Zn₃AsBr₂I in Pm, substitutional Te impurity at the I site, sublattice concentration 1/4 by r2SCAN meta-GGA -> theoretical widest gap near the Fermi level 1.679 eV, theoretical gap between filled and empty levels 0.000 eV
NiS2 in Pnnm by PET-OMat-S (machine-learned potential) -> volume 15.1 Å³/atom; vs observed: NiS2 (Pa-3): volume 15.24 Å³/atom (135 K, diffraction)